Computed values

crystal  symmetry  case  functional  remark  theoretical band gap [eV]  expt.
PtRhCuAl3  I4/mmm  -  HSEsol  -  0.00  -
Cs2CaCd2S4  C2/m  +2.4% strain along the [100] axis, no transverse cell relaxation  HSE06 hybrid DFT  -  2.98  -
Hf2PtSe3STe2  Cm  +3% biaxial strain in the (001) plane  M05  -  1.60  -
Ag2AlBS4  I-4  biaxially strained by -0.75% in the (001) plane  HSE06 hybrid DFT  -  3.27  -
2H-WS2  P63/mmc  +3% uniaxial strain along [11-20], other dimensions held  optB88-vdW  -  0.85  unstrained WS2 (2H, P63/mmc): band gap 1.35 eV (bulk)
TiTaNbIr  F-43m  -1% biaxial strain in the (001) plane  HSE06 hybrid DFT  -  0.00  -
CaAg2P  Cm  -  HSE06 hybrid DFT  -  0.00  -
Al5P2Sb3  I-4m2  -  HSE06 hybrid DFT  -  1.35  -
Ba3CdO4  Cmmm  lattice parameters set to Ba3SrO4 values  r2SCAN meta-GGA  -  1.70  -
HfTiNi2Ge4  P4mm  -  DFT (PBEsol)  -  0.00  -
SrMgIn2Al  I-4m2  -  HSE12  -  0.00  -
BaPdZnAl  R3m  -  HSEsol+SOC  -  0.00  -
CuSi2P3  Imm2  -  LAK  doubtful: so small a gap may close between the k-points  0.08  -
Mg2Co3As  R-3m  -  HSE06 hybrid DFT  -  0.00  -
ScInPbBr6  P312  -  r2SCANh  -  3.43  -
ThTlInF6  P-6  under biaxial strain of +3% in the (0001) plane, other dimensions fixed  HSE06 hybrid DFT  -  3.59  -
Cs2Na3LiAsP  Pm  -  HSE06 hybrid DFT  -  0.93  -
Ag4S3O3  P1  -  r2SCANh  doubtful  0.82  -
Y2C3N6  C2/m  biaxially strained by -3% in the (001) plane  HSE06 hybrid DFT  -  3.47  -
MoPtAl2  P4/mmm  on the lattice of MoCuAl2  PBEsol+DMFT  -  0.00  -
Rb3ClBr2  Immm  -  optB88-vdW  -  4.32  -
wurtzite ZnTe  -  under biaxial strain of +2.4% in the (10-10) plane, other dimensions fixed  vdW-DF3-opt1  -  0.88  ZnTe (P63mc): band gap 2.3 eV (nanostructure, micro-photoluminescence of single nanowires at room temperature)
Li2TiSe3  Imm2  -  PBE0+SOC  -  3.09  -
Mo2SnN  P6_3/mmc  -  HSE06 hybrid DFT  -  0.00  -
KRbMg3GeP4  P2  -  mBJ  -  1.71  -
Lu2AlSi2  Immm  -  DFT (PBEsol)  -  0.00  -
LaAu2Zn2B  P4/mmm  lattice parameters set to LaRh2Zn2B values  r2SCAN meta-GGA  -  0.00  -
Ca3SSe2  Immm  -  HSE06 hybrid DFT  -  3.06  -
HfZrS3Se  Pm  -  DSH  -  1.74  -
rock-salt NbC  Fm-3m  +5.4% shear strain between [110] and [001]  rev-vdW-DF2  -  0.00  unstrained NbC (Fm-3m): band gap 0 eV (a metal, no gap)
phi-AgIn2  -  under biaxial strain of -4.5% in the (110) plane, other dimensions fixed  r2SCAN meta-GGA  -  0.00  unstrained AgIn2 (C16, I4/mcm): band gap 0 eV (a metal, no gap)
cubic perovskite CsYbCl3  -  +2.4% strain along the [110] axis, no transverse cell relaxation  r2SCANh  -  2.22  -